First-principles data

* intermetallic Th2Ir2Pb (Cmmm, #65): GGA-PBEsol average volume per atom 24 A^3/atom
* barium zinc chloride (BaZnCl4) (Pnna, #52): r²SCAN average volume per atom 29 A^3/atom [lab value: BaZnCl4 (Pbcn): volume 28.37 Å³/atom (diffraction)]
* Sr3Br5Cl (P4/nmm): r2SCAN+rVV10 average volume per atom 32 A^3/atom
* intermetallic LaCu2 (P6/mmm, #191): GGA-PBE average volume per atom 21 A^3/atom [lab value: volume 20.81 Å³/atom (diffraction)]
* ordered Ba0.5Sr0.5Te (R-3m, #166): r2SCAN+rVV10 average volume per atom 40 A^3/atom
* PbMgCl6 (C2): r2SCAN+rVV10 average volume per atom 26 A^3/atom
* intermetallic RuSn (P6/mmm, #191): r²SCAN average volume per atom 20 A^3/atom
* magnesium gold protactinium oxide (Mg2Au3PaO6) (C2/m, #12): r²SCAN average volume per atom 14 A^3/atom
* thorium iridium nitride (Th2IrN3) (Immm, #71), spin polarization neglected: r2SCAN+rVV10 average volume per atom 15 A^3/atom
* radium gold hydride (Ra3AuH5) (P6_3/mmc, #194): r²SCAN average volume per atom 22 A^3/atom
* strontium lead gallium fluoride (SrPbGaF7) (C2/m, #12): r²SCAN average volume per atom 15 A^3/atom
* intermetallic Rh3In5Sn2 (Fmmm, #69): r²SCAN average volume per atom 21 A^3/atom
* KNa5P2 (Immm): r2SCAN+rVV10 average volume per atom 29 A^3/atom
* CoAuO2 (P63/mmc): r²SCAN average volume per atom 11 A^3/atom
* thallium protactinium sulfide (Tl3PaS4) (I-43m, #217): r2SCAN+rVV10 average volume per atom 28 A^3/atom
* Zn2GeSe4 (I-42m): r2SCAN+rVV10 average volume per atom 24 A^3/atom
* rocksalt YN (Fm-3m, #225): GGA-PBE average volume per atom 15 A^3/atom [lab value: volume 14.65 Å³/atom (diffraction)]
* calcium silver silicide (CaAgSi) (Imm2, #44): r²SCAN average volume per atom 21 A^3/atom
* Hf4NS (P6_3/mmc, #194): r²SCAN average volume per atom 17 A^3/atom
* intermetallic Ba2AgAu (Amm2, #38): r²SCAN average volume per atom 35 A^3/atom
* Ba2WS4Cl2 (C2, #5): r2SCAN+rVV10 average volume per atom 31 A^3/atom
* K7LiSc8Cl16F16 (Fmm2): r²SCAN average volume per atom 22 A^3/atom
* CuZn2Te3 (Cmc21): GGA-PBE average volume per atom 28 A^3/atom
* Pb6BeI14 (R3), no spin: rev-vdW-DF2 average volume per atom 42 A^3/atom
* Na3B2H6(BH4) (Pm): r²SCAN average volume per atom 11 A^3/atom
* potassium lithium oxide (K2Li4O3) (I4/mmm, #139): r²SCAN average volume per atom 11 A^3/atom
* LiBC3 (Pmm2, #25): r2SCAN+rVV10 average volume per atom 9 A^3/atom
* Ir3Te4Se2 (P-1, #2): r²SCAN average volume per atom 24 A^3/atom
* K2YbI2Br2 (Pbam, #55), spin polarization neglected: r2SCAN+rVV10 average volume per atom 38 A^3/atom
* Pb3V2O8Cl2 (P2/c, #13): r2SCAN+rVV10 average volume per atom 15 A^3/atom
* lithium niobate-type MgTiO3: r²SCAN average volume per atom 10 A^3/atom [lab value: MgTiO3 (R-3): volume 10.25 Å³/atom (diffraction)]
* ReSi2 (I4/mmm): r²SCAN average volume per atom 13 A^3/atom [lab value: volume 12.58 Å³/atom (diffraction)]